{"compound": "Ti4Mn3Fe", "space_group": "P4/mmm", "system": "+3% biaxial strain in the (100) plane", "method": "PBEsol", "volume [Å³ per atom]": 13.1}
{"compound": "SrNiTeO6", "space_group": "P312", "method": "PBEsol", "volume [Å³ per atom]": 13.2}
{"compound": "Cu6PbWSe8", "space_group": "F-43m", "method": "r²SCAN", "volume [Å³ per atom]": 23.0}
{"compound": "NiPtSe2", "space_group": "Pnnm", "method": "MACE-MPA-0 (machine-learned potential)", "remark": "doubtful: it relaxed to a cell whose proportions differ from the given one's by over 8%", "volume [Å³ per atom]": 18.2}
{"compound": "MgRuCuZn", "space_group": "Pmmm", "method": "r²SCAN", "volume [Å³ per atom]": 13.7}
{"compound": "Zn2CrO4", "space_group": "C2/c", "method": "PBEsol", "volume [Å³ per atom]": 14.0}
{"compound": "ZnGe2O5", "space_group": "P-1", "method": "MACE-MPA-0+D3(BJ) (machine-learned potential)", "volume [Å³ per atom]": 10.7}
{"compound": "Cr", "space_group": "Im-3m", "method": "MS2", "volume [Å³ per atom]": 11.1, "lab value": "volume 11.99 Å³/atom (diffraction)"}
{"compound": "Ti5Rh4Al", "space_group": "P4/mmm", "method": "PET-OMat-S (machine-learned potential)", "volume [Å³ per atom]": 15.3}
{"compound": "Mg2Pd2Ga", "space_group": "Immm", "method": "r²SCAN", "volume [Å³ per atom]": 17.3}
{"compound": "IrCoIn2", "space_group": "P4/mmm", "method": "MACE-MPA-0 (machine-learned potential)", "volume [Å³ per atom]": 16.2}
{"compound": "InB5N3P3", "space_group": "Cm", "method": "PET-OMAD-S (machine-learned potential)", "volume [Å³ per atom]": 11.2}